First-principles data

According to GGA-PBE, 3R-AgNiO₂ (R3̄m, #166) (-0.8% uniaxial deformation along [112̄0]) has a volume of 12 Å³ per atom. In experiments on unstrained AgNiO2 (R-3m), the volume is 11.45 Å³/atom (diffraction).
According to r2SCAN+D4, InGaSSe (P3m1, #156) (-1.2% biaxial strain parallel to (0001)) has a computed smallest direct gap of 1.292 eV.
According to vdW-DF-cx, PbMgS2 (Cm) (remark: doubtful) has an energy of formation of -1.0 eV per atom.
At the SevenNet-0 (machine-learned potential) level, ScGa2AlO6 (R-3) (R-3 order with 100% unlike pairs) shows a shear modulus (Hill average) of 77.85 GPa, a Young's modulus (Hill average) of 206.8 GPa, a highest zone-centre vibration of the computed cell of 681.4 cm⁻¹ and an energy relative to the R3 order of 10.93 meV/atom.
At the GGA-PBE level, Cd₃Hg₃Be₅ZnS₁₂ (P31m, #157) (-3% biaxial strain parallel to (0001)) shows a hole mass (harmonic mean over directions) of 0.354 m_e, an energy relative to the unstrained cell of 12.68 meV/atom and a mean in-plane stress, positive in tension of -3.323 GPa.
According to HSE06@PBE, InGa₅N₆ (indium gallium nitride) (Cm, #8) (under biaxial strain of -1.5% in the (001) plane, other dimensions fixed) has a computed smallest direct gap of 2.647 eV.
According to DFT-LDA, Nb₅N₆ (niobium nitride) (P6₃/mcm, #193) (remark: doubtful) has a density of states within about 0.4 eV of the Fermi level of 0.290 states/eV per atom.
At the GGA-PBE level, ZrTaCu2 (P4mm) shows a volume of 16 Å³ per atom.
According to GGA-PBEsol, a free-standing 2D crystal of NbWSe₄ (niobium tungsten selenide) has a work function of 5.4 eV.
At the GGA-PBE level, NiPd₃ intermetallic (Pm3̄m, #221) shows a volume of 14 Å³ per atom.
At the GGA-PBEsol level, ZnSiN2 (R3m) (+1.2% biaxial strain in the (0001) plane) shows a lowest optical phonon at the zone centre (negative if imaginary) of 165.1 cm⁻¹.
According to HSE06@PBE, SnHfSi2O8 (C2) has a computed smallest direct gap of 5.174 eV.
At the GGA-PBEsol level, Ba2ZrTiO6 (P4/mmm) (started as Pmm2) shows an energy relative to the P4/mmm structure of 0.00 meV/atom.
According to GGA-PBE, La2ScTa (Pmm2) has a density of states within about 0.2 eV of the Fermi level of 1.254 states/eV per atom and a mean Fermi velocity of 2.519 10⁵ m/s.
According to GGA-PBE, CaSnTi2O6 (Amm2) has a density of 4.378 g/cm³, a mean distance to the nearest neighbour of 1.958 Å, a lattice constant a of 3.731 Å, a lattice constant b of 7.570 Å, a lattice constant c of 9.414 Å and a mean distance from the Sn site to its 4 nearest neighbours of 2.278 Å.
At the GGA-PBE level, a free-standing 2D crystal of BiSbTe₃ shows a lattice constant a of 4.368 Å, a lattice constant b of 7.583 Å, a mean distance to the nearest neighbour of 3.066 Å and a height between the outermost atoms of 7.531 Å.
According to MACE-MPA-0 (machine-learned potential), Cd₂SeTe (P3m1, #156) has a volume of 34 Å³ per atom.
At the GGA-PBEsol level, TiMoCN (Cm, #8) (-1.2% biaxial strain parallel to (001)) shows a computed band gap of 0.0 eV.
At the GGA-PBE level, PdNiGe₂ (palladium nickel germanide) (P2₁/m, #11) (-1% biaxial strain parallel to (001)) shows a lattice constant a of 5.550 Å, a lattice constant b of 3.522 Å, a lattice constant c of 6.176 Å, a density of 8.540 g/cm³, a mean distance to the nearest neighbour of 2.415 Å and a shortest distance from Ni to its first shell of neighbours of 2.355 Å.
At the r²SCAN level, WHfSi₂O₈ (Imm2, #44) shows a volume of 10 Å³ per atom.
At the r2SCAN+D3(BJ) level, In₄Se₃S (P3m1, #156) shows a volume of 29 Å³ per atom.
At the GW (G₀W₀@PBE) level, K₃Cl₂Br (P3̄m1, #164) (+2% biaxial strain parallel to (0001)) shows a computed band gap of 7.1 eV.
According to GGA-PBE, Ge₃Si₃N₈ (R3, #146) (+0.5% uniaxial deformation along [0001]) has a mean electron mass of 0.33 electron masses.
According to PET-MAD-S 1.6 (machine-learned potential), Hf₆C₅ (hafnium carbide) (C2/m, #12) (+2.4% biaxial strain parallel to (001)) has an energy relative to the unstrained cell of 19.18 meV/atom and a mean in-plane stress, positive in tension of 9.151 GPa.